At the rSCAN level, InN (F-43m) shows an atomic volume of 15.5 Å3/atom. Measurements on InN (P63mc) find a volume of 15.39 Å³/atom (diffraction). At the PBEsol level, YbGeP2 (P3m1) shows an atomic volume of 23.7 Å3/atom. At the LDA level, ZrGeO4 (I-4m2) shows an atomic volume of 12.2 Å3/atom. As measured, ZrGeO4 (I41/a) has a volume of 10.41 Å³/atom (diffraction). According to PBEsol, LaScTa2O8 (Cm) ((001)-plane biaxial strain: +1%) has an atomic volume of 13.5 Å3/atom. At the PBE level, Fe2CoNi (Fm-3m) (at a pressure of 6 GPa) shows an atomic volume of 11.3 Å3/atom. According to MACE-MPA-0 (machine-learned potential), AuTlTe2 (I-4m2) ((001)-plane biaxial strain: -1.5%) has an atomic volume of 30.4 Å3/atom. At the PBEsol level, stannite Cu2MnSnS4 (I-42m) ((110)-plane biaxial strain: +2%) shows an atomic volume of 20.0 Å3/atom. At the MACE-MPA-0 (machine-learned potential) level, HfZrTiS6 (P3m1) shows an atomic volume of 17.7 Å3/atom. According to PET-OMAD-S+D3(BJ) (machine-learned potential), ordered InSe0.5S0.5 (P-3m1) has an atomic volume of 26.1 Å3/atom. At the PBEsol level, ScInAlN3 (I4mm) shows an atomic volume of 10.9 Å3/atom. According to PBE+D3(BJ), wurtzite CdSe (P63mc) (-0.8% biaxial strain in the (11-20) plane) has an atomic volume of 28.7 Å3/atom. Experiment gives unstrained CdSe (P63mc) a volume of 28.05 Å³/atom (diffraction). At the GFN1-xTB (tight binding) level, CoNiSi4 (C2/m) shows an atomic volume of 14.2 Å3/atom. According to PET-OMAD-S (machine-learned potential), ordered Hf0.25Zr0.75 (P-6m2) has an atomic volume of 22.3 Å3/atom. At the EAM (force field) level, ordered W0.8Mo0.2 (Fmmm) ((100)-plane biaxial strain: -1.5%) shows an atomic volume of 15.6 Å3/atom. At the PBEsol level, SnSi3C2Ge2 (Cm) (-1% uniaxial strain along [001]) shows an atomic volume of 16.5 Å3/atom. According to PBEsol, CdSiMoO6 (P312) (+3.6% uniaxial deformation along [1-100]) has an atomic volume of 11.3 Å3/atom. According to r2SCAN, ordered CdTe0.75Se0.25 (P-43m) (remark: doubtful) has an atomic volume of 33.6 Å3/atom. According to CHGNet 0.3.0 (machine-learned potential), Hf2TiO6 (I4/mmm) (at a pressure of 4 GPa) has an atomic volume of 10.3 Å3/atom. According to PET-MAD-S 1.6 (machine-learned potential), Lu (Fm-3m) has an atomic volume of 28.3 Å3/atom. In the lab, Lu (P63/mmc) shows a volume of 29.50 Å³/atom (diffraction). According to r2SCAN, tetragonal PbTiO3 (P4mm) (+0.8% uniaxial strain along [110]) has an atomic volume of 13.0 Å3/atom. When unstrained PbTiO3 (P4mm) is measured, the volume is 12.68 Å³/atom (298 K, diffraction). At the PET-OMat-S (machine-learned potential) level, L12 FePt3 (remark: not the ground state) shows an atomic volume of 14.9 Å3/atom. In the lab, it shows a volume of 14.42 Å³/atom (diffraction). At the r2SCAN+D3(BJ) level, GeSSe (P2_1/m) shows an atomic volume of 21.3 Å3/atom. At the SevenNet-l3i5 (machine-learned potential) level, Hf3Al3C5 (P6_3/mmc) ((10-10)-plane biaxial strain: +1%) shows an atomic volume of 12.2 Å3/atom. At the PBE level, Zn2SSe (P3m1) (P3m1 order with 38% unlike pairs) shows an atomic volume of 21.9 Å3/atom. According to PBEsol, Nb3Sb (Pm-3n) (-1.6% biaxial strain in the (001) plane) has an atomic volume of 17.6 Å3/atom. When unstrained Nb3Sb (Pm-3n) is measured, the volume is 18.19 Å³/atom (diffraction). According to PBE+D3(BJ), ordered HfS0.5Se0.5Te (P3m1) (ordered, space group P3m1, 20% unlike pairs) has an atomic volume of 25.9 Å3/atom. According to PBEsol, TiNbSi2 (Cmmm) ((001)-plane biaxial strain: +1.2%) has an atomic volume of 15.1 Å3/atom. At the PBEsol level, KCo2Zn9 (P6/mmm) (at a pressure of 6 GPa) shows an atomic volume of 14.0 Å3/atom. According to PET-OMAD-S (machine-learned potential), SnSi2Ge3 (P3m1) (+1% biaxial strain in the (0001) plane) has an atomic volume of 23.8 Å3/atom. According to GFN1-xTB (tight binding), WS3 (P6/mmm) has an atomic volume of 27.6 Å3/atom. At the PBEsol level, ordered Ta0.5Nb0.5C (P4/mmm) (+0.75% uniaxial deformation along [110]) shows an atomic volume of 11.0 Å3/atom. At the MS2 level, half-Heusler LiMgAs (+1.5% uniaxial deformation along [001]) shows an atomic volume of 19.6 Å3/atom.